[PBEsol] trigonal Ga₂AlPSb₂ (space group P3m1, no. 156): volume = 25.9 A^3/atom
[AM05] tetragonal ordered Hf₀.₅Zr₀.₅O₂ (space group P4̄m2, no. 115), shear strain of +2.4% between the [001] and [110] directions: elastic strain energy = 0.495 meV atom⁻¹, τ = 0.501 GPa
[PBE0@PBE] ZrSi4C5 (space group P3m1): calculated Eg (direct) = 2.161 eV
[PBE] hexagonal NbSiC₂ (space group P6₃mc, no. 186), at a pressure of 8 GPa: volume strain εV = -3.825 %
[PET-OMat-S (machine-learned potential)] Bh CoPt (space group P-6m2), at 8 GPa: volume = 13.0 A^3/atom; vs measured: CoPt (P4/mmm) at ambient pressure: volume 13.34 Å³/atom (diffraction)
[r²SCAN] orthorhombic GaAlNSb (space group Pmm2, no. 25): DOS near EF (about ±0.2 eV) = 0.294 states/eV per atom, average vF = 8.008 10⁵ m/s
[PET-OMAD-S (machine-learned potential)] cubic Au₃Cd (space group Pm3̄m, no. 221), at a pressure of 3 GPa: volume = 17.1 A^3/atom; vs measured: Au3Cd (P4/mmm) at ambient pressure: volume 17.46 Å³/atom (diffraction)
[PET-OMAD-S (machine-learned potential)] NaLiSiH6 (space group F-43m), +1% uniaxial strain along [111], other dimensions held (remark: without LO-TO splitting): maximum zone-center phonon frequency (no LO-TO splitting) = 1855 1/cm
[PBEsol] HAlO₂, two-dimensional crystal, uniaxial strain of +2.4% in the sheet plane, transverse to the shortest primitive vector: calculated electronic band gap = 4.40 eV
[PBE] orthorhombic FeCo₂Ni (space group Cmmm, no. 65), (001) in-plane biaxial strain of -1.5%: a = 4.920 Å, cell parameter along the b axis = 7.029 Å, c-axis length = 2.523 Å, mass per unit volume = 8.848 g/cm3, avg. NN distance rNN = 2.460 Å, smallest first-neighbour distance of iron = 2.460 Å
[PBEsol] BaSrTi2O6 (space group R3m): volume = 12.3 A^3/atom
[HSE06] Ba2ZrPbO6 (space group P4/mmm): calculated electronic band gap = 2.39 eV
[GW (G0W0@PBE)] trigonal YScGaN₃ (space group P3m1, no. 156), in the YScInN₃ lattice: calculated Eg (direct) = 2.681 eV
[PBEsol] tetragonal ordered Mg₂InSb₀.₅As₀.₅ (space group P4/mmm, no. 123): mass per unit volume = 4.962 g/cm3, avg. NN distance rNN = 3.052 Å, a = 4.636 Å, c-axis length = 8.153 Å, mean Mg-site bond distance (CN = 13) = 3.206 Å
[PBE+D3] rhombohedral ordered InGa₀.₅Al₀.₅O₃ (space group R3, no. 146): direction-averaged hole mass mh (harmonic mean) = 1.717 mₑ
[LDA] cubic niobium-tin (space group Pm3̄m, no. 221) (remark: doubtful: the k-mesh, or the interpolation on it, may be too coarse): DOS near EF (about ±0.2 eV) = 0.995 states/eV per atom, average vF = 3.138 10⁵ m/s
[PBEsol] NiCu2Li (space group P4/mmm), on the lattice of NiCu2Zn: DOS near EF (about ±0.2 eV) = 0.461 states/eV per atom, average vF = 5.026 10⁵ m/s, highest spin magnetic moment among all atomic sites = 0.000 μ_B
[LDA] NiSnNb2O8 (space group C2/m), on the lattice of NiSnV2O8: total magnetic moment per atom = 0.17 Bohr magnetons per atom
[PBEsol] cubic ordered AlSb₀.₂₅As₀.₇₅ (space group P4̄3m, no. 215): lowest Γ-point phonon frequency excluding acoustic modes (imaginary reported as negative) = 78.06 1/cm, birefringence Δn (ne − no) = 0.000
[PW91] orthorhombic Pb₂SnTiO₆ (space group Pmm2, no. 25): volume = 13.8 A^3/atom
[PET-MAD-S 1.6 (machine-learned potential)] rhombohedral PtNi₃Ga₄ (space group R3, no. 146), (0001) in-plane biaxial strain of +1.5%: volume = 13.2 A^3/atom
[PBE+D3(BJ)] hexagonal InB₂Sb₃ (space group P6̄m2, no. 187): DOS near EF (about ±0.4 eV) = 0.336 states/eV per atom
[PET-MAD-S 1.6 (machine-learned potential)] tetragonal GeSb₂Se₂Te₂ (space group I4̄m2, no. 119): volume = 29.6 A^3/atom
[MACE-MPA-0+D3(BJ) (machine-learned potential)] CdI2-type hafnium diselenide, -4.5% (0001) biaxial strain, out-of-plane dimension fixed (remark: without LO-TO splitting): maximum zone-center phonon frequency (no LO-TO splitting) = 233 1/cm
[PBEsol] rhombohedral magnesium germanium nitride (space group R3̄m, no. 166): total (electronic + ionic) dielectric constant = 21.9
[TPSS] hexagonal manganese telluride (space group P6₃/mmc, no. 194), +3.6% (0001) biaxial strain, out-of-plane dimension fixed: highest spin magnetic moment among all atomic sites = 4.019 μ_B; vs measured: MnTe (P63/mmc): ordered moment 4.62 μB (for Mn, at 2 K, by neutron diffraction, on a single crystal)
[LDA] hexagonal GaBNAs (space group P6̄m2, no. 187), ε = +2% along [112̄0], all other strain components zero: elastic strain energy = 7.465 meV atom⁻¹, uniaxial tensile stress (negative in compression) = 7.590 GPa
[LDA] monoclinic MnPtS₄ (space group P2/m, no. 10): highest spin magnetic moment among all atomic sites = 2.362 μ_B
[PBEsol] VMoSeTe3, sheet: avg. NN distance rNN = 2.588 Å, thickness d from the bottommost to the topmost atom = 3.644 Å, a = 3.420 Å, cell parameter along the b axis = 5.967 Å, mean V-site bond distance (CN = 6) = 2.615 Å
[SevenNet-l3i5 (machine-learned potential)] rhombohedral IrCo₃GeSi₃ (space group R3, no. 146), at a pressure of 6 GPa: volume = 11.6 A^3/atom
[PET-OMAD-S (machine-learned potential)] tetragonal Pb₄CCl₄ (space group I4/mmm, no. 139) (remark: without LO-TO splitting): maximum zone-center phonon frequency (no LO-TO splitting) = 340 1/cm
[PBEsol] trigonal ordered Hf₀.₅Zr₀.₅S₂ (space group P3̄m1, no. 164), ε_[11̄00] = -4.5%, uniaxial: electron effective mass = 0.41 mₑ